rhombohedral CuLuO₂ (space group R3̄m) | an estimate of Ce³⁺'s light (PBEsol ΔSCF and a learned potential's force constants) | estimated Stokes shift of Ce³⁺ 0.28 eV | estimated width of each of Ce³⁺'s two emission bands at 300 K 226 meV